Formula & Symmetry & expt. & Method & Remark & Result \\
\hline
EuCo$_4$Sb$_3$ & P4/mmm & - & DFT-PBEsol & - & mass density 8.823 g cm⁻³; average nearest-neighbor distance 2.548 Å; lattice parameter a 4.105 Å; c-axis length 8.411 Å; average Sb-site bond length (first coordination sphere) 2.459 Å \\
MnGeSb$_2$O$_8$ & Cmmm & - & DFT-r2SCAN & not the ground state & mass density 6.237 g cm⁻³; average nearest-neighbor distance 1.951 Å; lattice parameter a 6.404 Å; unit-cell edge length b 6.655 Å; c-axis length 6.236 Å; mean Ge-site bond distance (CN = 6) 1.916 Å \\
La & I4/mmm & La (hexagonal close-packed, P63/mmc): density = 6.17 g/cm³ (293 K) & DFT-PBEsol & - & mass density 6.816 g cm⁻³; lattice parameter a 3.649 Å; mean La-site bond distance (CN = 12) 3.631 Å \\
PbSn$_2$S$_3$ & P$\bar{3}$m1 & - & DFT-r2SCAN & - & mass density 5.929 g cm⁻³; average nearest-neighbor distance 2.921 Å; lattice parameter a 4.148 Å; c-axis length 10.16 Å; mean S-site bond distance (CN = 6) 2.934 Å \\
LaHgPb & P6$_3$mc & - & DFT-PBEsol & - & mass density 10.86 g cm⁻³; average nearest-neighbor distance 3.099 Å; lattice parameter a 5.120 Å; c-axis length 7.368 Å; mean La-site bond distance (CN = 14) 3.517 Å \\
Cs$_2$AgSnBr$_5$Cl & I4mm & - & DFT-r2SCAN & - & mass density 4.557 g cm⁻³; average nearest-neighbor distance 2.966 Å; lattice parameter a 7.874 Å; c-axis length 10.90 Å; mean Sn-site bond distance (CN = 6) 2.758 Å \\
Ca2IrBiO6 & R-3 & - & DFT-PBEsol & - & mass density 7.185 g cm⁻³; average nearest-neighbor distance 2.071 Å; lattice parameter a 5.852 Å; c-axis length 13.49 Å; mean Ca-site bond distance (CN = 5) 2.370 Å \\
In$_2$TiN$_3$ & Cmmm & - & DFT-r2SCAN & - & mass density 7.490 g cm⁻³; average nearest-neighbor distance 2.177 Å; lattice parameter a 4.473 Å; unit-cell edge length b 13.89 Å; c-axis length 4.559 Å; mean In-site bond distance (CN = 6) 2.284 Å \\
Ba2CdUO6 & Fm-3m & - & DFT-PBEsol & - & mass density 7.535 g cm⁻³; average nearest-neighbor distance 2.276 Å; lattice parameter a 8.598 Å; mean Cd-site bond distance (CN = 6) 2.236 Å \\
CdSiCl$_6$ & R$\bar{3}$ & - & DFT-r2SCAN & - & mass density 3.289 g cm⁻³; average nearest-neighbor distance 2.279 Å; lattice parameter a 6.096 Å; c-axis length 16.62 Å; average Cl-site bond length (first coordination sphere) 2.224 Å \\
In$_6$N$_3$As$_2$Sb & Cm & - & DFT-r2SCAN & - & mass density 6.270 g cm⁻³; average nearest-neighbor distance 2.303 Å; lattice parameter a 13.20 Å; unit-cell edge length b 3.910 Å; c-axis length 11.33 Å; conventional unit cell angle β 114.8 degrees \\
Ba3CaS4 & I4/mmm & - & DFT-HSE06 & - & mass density 3.930 g cm⁻³; average nearest-neighbor distance 3.036 Å \\
TiWO$_5$ & C2/c & - & DFT-PBEsol & - & mass density 5.020 g cm⁻³; average nearest-neighbor distance 1.834 Å; lattice parameter a 7.718 Å; unit-cell edge length b 8.122 Å; c-axis length 7.416 Å; conventional unit cell angle β 117.5 degrees \\
Li$_2$RuO$_3$ & Immm & - & DFT-r2SCAN & - & mass density 5.199 g cm⁻³; average nearest-neighbor distance 1.989 Å; lattice parameter a 2.906 Å; unit-cell edge length b 3.968 Å; c-axis length 9.027 Å; mean Ru-site bond distance (CN = 6) 2.010 Å \\
Cd$_2$SnSiAs$_4$ & Fmm2 & - & DFT-r2SCAN & - & mass density 5.334 g cm⁻³; average nearest-neighbor distance 2.478 Å \\
Ruddlesden-Popper Ba$_2$ZrO$_4$ & - & a = 4.205, c = 13.587 Å (diffraction) & DFT-r2SCAN & - & mass density 6.018 g cm⁻³; average nearest-neighbor distance 2.257 Å; lattice parameter a 4.196 Å; c-axis length 13.47 Å; mean Zr-site bond distance (CN = 6) 2.105 Å \\
LiS$_8$ & Cm & - & DFT-r2SCAN & - & mass density 2.202 g cm⁻³; average nearest-neighbor distance 1.964 Å; lattice parameter a 10.26 Å; unit-cell edge length b 7.798 Å; c-axis length 6.203 Å; conventional unit cell angle β 126.8 degrees \\
Sc5Mn4Cu & P4/mmm & - & DFT-PBEsol & - & mass density 5.252 g cm⁻³; average nearest-neighbor distance 2.745 Å; lattice parameter a 3.129 Å; c-axis length 16.41 Å; mean Mn-site bond distance (CN = 8) 2.742 Å \\
PdSi & Pm$\bar{3}$m & PdSi (MnP type, Pnma): density = 7.62 g/cm³ (X-ray density) & DFT-r2SCAN & - & mass density 7.969 g cm⁻³; average nearest-neighbor distance 2.631 Å; lattice parameter a 3.038 Å; shortest Pd–X distance (X any atom) 2.631 Å \\
Ga$_5$P$_2$BiSb$_2$ & R3m & - & DFT-r2SCAN & - & mass density 5.540 g cm⁻³; average nearest-neighbor distance 2.503 Å; lattice parameter a 4.178 Å; c-axis length 51.34 Å; average Ga-site bond length (first coordination sphere) 2.559 Å \\
MgLi$_8$ & I4/mmm & - & DFT-r2SCAN & - & mass density 0.710 g cm⁻³; average nearest-neighbor distance 3.032 Å; lattice parameter a 9.581 Å; c-axis length 4.070 Å; mean Li-site bond distance (CN = 12) 3.091 Å \\
FeMg$_6$Ge$_2$ & P$\bar{6}$2m & - & DFT-PBEsol & - & mass density 3.488 g cm⁻³; average nearest-neighbor distance 2.767 Å; lattice parameter a 7.782 Å; c-axis length 3.149 Å; average Mg-site bond length (first coordination sphere) 2.932 Å \\
SrCuSBr & P4/nmm & - & DFT-HSE06 & - & mass density 4.630 g cm⁻³; average nearest-neighbor distance 2.775 Å; lattice parameter a 4.712 Å; c-axis length 8.500 Å; mean Br-site bond distance (CN = 4) 3.051 Å \\
CaMg$_2$Hf$_9$O$_3$ & P$\bar{3}$m1 & - & DFT-r2SCAN & - & mass density 10.64 g cm⁻³; average nearest-neighbor distance 2.427 Å; lattice parameter a 6.346 Å; c-axis length 7.796 Å; mean O-site bond distance (CN = 6) 2.246 Å \\